## rhombohedral TaLiO₃ (R3̄, #148), R3-type order, 57% pairs of dissimilar atoms
MACE-MPA-0 (machine-learned potential) results
volume: 15.0 Å^3/atom
experiment: TaLiO3 (R3c): volume 10.56 Å³/atom (diffraction)